Calculated properties

With PBEsol, we obtain for the cesium lead tin bromide Cs2PbSnBr6 (P4/mmm, No. 123) (P4/mmm order with 33% unlike pairs) an energy relative to the Fm-3m ordering of 0.574 meV per atom.
Calculations on Cd2SSe (P4/mmm, No. 123) with PBEsol yield a volume per atom of 20.9 Å³/atom.
Calculations on the magnesium zinc oxide MgZnO2 (P3m1, No. 156) (+2% biaxial strain in the (0001) plane, other dimensions held) with PBE yield a lowest zone-centre optic mode frequency (negative when imaginary) of 135.1 cm⁻¹, an orientationally averaged electronic relative permittivity ε_r,∞ of 3.849 and a n_∞ (orientational average) of 1.962.
With PET-MAD-S 1.6 (machine-learned potential), we obtain for the scandium aluminum nitride Sc2AlN3 (C2/m, No. 12) a bulk modulus of 207 GPa.
Calculations on NaCl-type yttrium antimonide with PBE yield a density of states within about 0.2 eV of the Fermi energy of 0.144 states/eV per atom, an isotropically averaged Drude plasma energy of 2.506 eV and a directionally averaged resistivity–mean free path product of 56.50 10⁻¹⁶ Ω m².
With PBEsol, we obtain for α-aluminum oxide (R-3c, No. 167) (at 9 GPa) a ΔV/V_0 of -3.377 %.
With LDA, we obtain for HfTi3Ge2Si6 (P2, No. 3) (at 6 GPa) a density of states within about 0.4 eV of the Fermi energy of 0.351 states/eV per atom.
With SevenNet-0 (machine-learned potential), we obtain for the indium gallium aluminum oxide In2GaAlO6 (R3, No. 146) a ΔH_f of -1.96 eV/atom.
Calculations on Fe2CoPtB2 (Pma2) with PET-OMat-S (machine-learned potential) yield a ΔH_f of -0.18 eV/atom.
With PBEsol, we obtain for NiAs-type chromium monotelluride (P6_3/mmc, No. 194) (+5.4% shear strain between [1-100] and [0001]) a density of states within about 0.2 eV of the Fermi energy of 0.584 states/eV per atom, a spin polarization around the Fermi energy of 41.81 % and a maximum local spin moment of 3.576 Bohr magnetons. Experimentally, unstrained CrTe (NiAs type, P63/mmc) has an ordered moment of 2.45 μB (for Cr).
Calculations on the tantalum niobium hafnium carbide TaNb2HfC3 (R3m, No. 160) (on the lattice of TaNb2VC3) with r2SCAN+SOC yield a density of states within about 0.2 eV of the Fermi energy of 0.386 states/eV per atom.
With PBE, we obtain for Ga3AlPAs3 (Amm2, No. 38) (-0.8% uniaxial strain along [010]) a lattice constant a of 4.023 Å, a length of lattice vector b of 7.975 Å, a unit-cell parameter c of 11.39 Å, a ρ of 4.469 g/cm^3, an average nearest-neighbor distance of 2.432 Å and a minimum first-shell coordination distance d_min of Al of 2.450 Å.
Calculations on the Y-Zn-In compound YZnIn (Imma, No. 74) (+1.5% uniaxial strain along [010]) with revPBE yield a volume per atom of 23.1 Å³/atom.
With MACE-MPA-0 (machine-learned potential), we obtain for BeAl (Pm-3m) a volume per atom of 12.3 Å³/atom.
Calculations on the magnesium mercury sulfide MgHgS2 (P-4m2, No. 115) with PET-OMat-S (machine-learned potential) yield a lowest zone-centre optic mode frequency (negative when imaginary) of 54.36 cm⁻¹.
With SevenNet-l3i5 (machine-learned potential), we obtain for NaBiF2Br2 (P4mm, No. 99) (+1% biaxial strain in the (001) plane) (remark: without LO-TO splitting) a highest-frequency Γ mode without LO–TO splitting of 258 cm⁻¹.
Calculations on the indium gallium nitride InGaN2 (P3m1, No. 156) (-2.4% uniaxial strain along [1-100]) with PET-MAD-S 1.6 (machine-learned potential) yield a ΔE vs. the undeformed cell of 5.051 meV per atom and a uniaxial normal stress (compression negative) of -4.882 GPa.
With PBEsol, we obtain for AgTaO3 (Pm-3m) (-1% biaxial strain in the (001) plane) a lowest zone-centre optic mode frequency (negative when imaginary) of -95.04 cm⁻¹.
With WC, we obtain for the lanthanum iron aluminum oxide La2FeAlO6 (P4/mmm, No. 123) a magnetic moment of 0.25 μ_B/atom.
Calculations on ThCr2Si2-type LaCo2P2 with PBE (remark: doubtful: it includes the strain energy of another functional's geometry) yield a ΔH_f of -1.01 eV/atom.
With SCAN, we obtain for LaScB2O6 (R-3, No. 148) (-1.5% uniaxial strain along [11-20]) a calculated band gap of 5.34 eV.
With revTPSS, we obtain for the tin hafnium oxide SnHfO4 (Cmmm, No. 65) a calculated lowest direct bandgap of 2.409 eV.
Calculations on stannite CZTSe (at 8 GPa) with r²SCAN (remark: without LO-TO splitting) yield a highest-frequency Γ mode without LO–TO splitting of 265 cm⁻¹. As measured, Cu2ZnSnSe4 (I-4) at ambient pressure has a highest zone-centre phonon of 236 cm⁻¹ (powder, Raman).
Calculations on the mercury zinc selenide HgZnSe2 (P3m1, No. 156) (+1.6% biaxial strain in the (0001) plane) with Stillinger-Weber (force field) yield a ΔE vs. the undeformed cell of 4.504 meV per atom and an average in-plane normal stress (+ tensile, − compressive) of 1.751 GPa.